First-principles data

DFT (r2SCAN) predicts that tetragonal Mn2K4Rb2O5 (P4_2/mnm) has a magnetic moment per atom of 0.00 μ_B/atom.

hybrid DFT (HSE06) predicts that tetragonal BiNaF2Br2 (P4mm) (+1% biaxial strain in the (001) plane) has a calculated Eg of 2.53 eV.

PBE+rVV10L predicts that trigonal AlMoTiC (P-3m1) (+3% biaxial strain in the (0001) plane) has a DOS within ~0.2 eV of EF of 0.294 states/eV per atom.

EAM (force field) gives orthorhombic Al2CuAg (Pmm2) (+1.5% uniaxial strain along [001]) (remark: doubtful: it relaxed to a cell whose proportions differ from the given one's by over 8%) a V/N of 15.8 Å³ per atom.

DFT (LDA) gives monoclinic SbTaS4 (Cm) (at 1.5 GPa) a DOS within ~0.2 eV of EF of 0.296 states/eV per atom.

PET-OMat-S+D3(BJ) (machine-learned potential) predicts that trigonal ordered InTe0.25Se0.5S0.25 (P3m1) has an elastic tensor component C44 of 8.32 GPa and an isotropic Poisson ratio (VRH) of 0.295.

Experiment gives LaMg (Pm-3m) a volume of 31.29 Å³/atom (diffraction). DFT (r2SCAN) gives B2 LaMg a V/N of 31.4 Å³ per atom.

PET-OMat-S (machine-learned potential) gives Cs2NaBiI6 (P4/mmm) (P4/mmm order with 67% unlike pairs) an energy relative to the ordered Fm-3m structure of 24.67 meV per atom.

DFT-PBEsol predicts that orthorhombic GaSnCu6 (Pmm2) has a DOS within ~0.2 eV of EF of 0.281 states/eV per atom.

MACE-MPA-0 (machine-learned potential) predicts that tetragonal ordered Ba0.5Ca0.5NbO3 (P4/mmm) has a K0 of 170 GPa.

hybrid DFT (HSE06) gives trigonal ordered Hg0.5Zn0.5S (P3m1) (on the lattice of HgZnSe2) a calculated minimum vertical band gap of 0.686 eV.

DFT (r2SCAN) gives triclinic PtPdSe4O10 (P-1) (remark: doubtful: it includes the strain energy of another functional's geometry) a formation enthalpy of -0.68 eV/atom.

DFT-PBE predicts that rhombohedral Zn5MgO6 (R3) (+2% biaxial strain in the (0001) plane) has an electron effective mass m* of 0.20 m_0.

DFT-PBEsol gives triclinic Pt2AlCuF12 (P-1) (remark: doubtful) a hole effective mass (harmonic mean over directions) of 3.336 m_0.

MACE-MPA-0+D3(BJ) (machine-learned potential) predicts that beta-Si3N4 (P63/m) (+1.2% biaxial strain in the (0001) plane) has a lowest q = 0 optical phonon frequency ν_opt (minus sign if imaginary) of 182.7 cm^-1.

AM05 gives WPt6Al6 (Cm) (remark: doubtful: it includes the strain energy of another functional's geometry) a formation enthalpy of -0.55 eV/atom.